| Formula | Symmetry | Theory | V/N [Å3/atom] | lab value |
|---|---|---|---|---|
| vacancy-ordered double perovskite Cl₆Cs₂Zr | - | HSEsol | 31.4 | volume 31.50 Å³/atom (diffraction) |
| cubic CeHN | F4̄3m | DFT (PBEsol) | 13.0 | - |
| orthorhombic CuMn₂Te₃Tl | Cmme | r2SCAN+rVV10 | 27.4 | - |
| triclinic Al₅K₂O₁₆Sb₃ | P1 | DFT (r2SCAN) | 11.2 | - |
| monoclinic Al₅B₁₁Ca₄O₂₈ | P2 | DFT (r2SCAN) | 8.8 | - |
| rhombohedral I₄Mn₃Te | R3m | r2SCAN+U+rVV10 | 40.7 | - |
| trigonal C₃Nb₄Tl₂ | P3̄m1 | DFT (r2SCAN) | 15.1 | - |
| orthorhombic BeCaO₅Sm₂ | P2₁2₁2₁ | hybrid DFT (HSE06) | 11.8 | - |
| cubic Ag₄Hf₃Sn₄ | P4̄3m | DFT (r2SCAN) | 23.8 | - |
| tetragonal GdTe₂ | P4/nmm | DFT (r2SCAN) | 29.8 | - |
| LiMgB | P63/mmc | DFT (r2SCAN) | 14.9 | - |
| orthorhombic F₁₂Fe₂Li₃Mn | P2₁2₁2 | r2SCAN+U | 10.8 | - |
| hexagonal BiKSn | P6₃mc | DFT (r2SCAN) | 38.7 | - |
| tetragonal BiCdIO₂ | P4/nmm | r2SCAN+rVV10 | 21.1 | - |
| orthorhombic ClTl | Cmcm | r2SCAN+rVV10 | 29.4 | ClTl (Pm-3m): volume 29.68 Å³/atom (diffraction) |
| tetragonal B₂BaHfIr₅ | P4/mmm | DFT (PBE) | 17.1 | - |
| LiSrGe2 | Pnma | DFT (PBE) | 23.3 | - |
| tetragonal Be₅Co₃Ni₂ | P4/mmm | DFT (r2SCAN) | 8.6 | - |
| Cu2O(SeO4) | C2/m | DFT (r2SCAN) | 12.6 | - |
| orthorhombic CCuN₂ | Cmcm | DFT (r2SCAN) | 10.9 | volume 10.86 Å³/atom (diffraction) |
| tetragonal Ag₂AlInTe₄ | I4̄ | r2SCAN+rVV10 | 31.8 | - |
| triclinic MgMo₂S₄ | P1̄ | DFT (r2SCAN) | 17.4 | - |
| RhNbO4 | Cmm2 | DFT (r2SCAN) | 11.2 | - |
| Li3BiN2 | Cm | DFT (r2SCAN) | 15.7 | - |
| tetragonal Ba₄MnNO₄ | P4/nmm | DFT (r2SCAN) | 18.7 | - |
| tetragonal Bi₂NiU | P4/nmm | DFT (PBEsol) | 22.4 | - |
| orthorhombic Mn₂O₄Zn | Imma | DFT (PBE) | 10.8 | Mn2O4Zn (I41/amd): volume 10.80 Å³/atom (diffraction) |
| orthorhombic P₂Zr | Pnma | DFT (LDA) | 15.9 | volume 16.69 Å³/atom (diffraction) |
| monoclinic NaO₅PV | Cc | DFT (r2SCAN) | 11.0 | NaO5PV (P21/c): volume 11.10 Å³/atom (293 K, diffraction) |
| tetragonal Br₅FeRb₂ | P4/mmm | r2SCAN+rVV10 | 34.3 | - |
| orthorhombic BCoW | Pnma | DFT (r2SCAN) | 10.1 | volume 10.20 Å³/atom (diffraction) |
| rhombohedral IO₃Tl | R3m | hybrid DFT (HSE06) | 19.5 | - |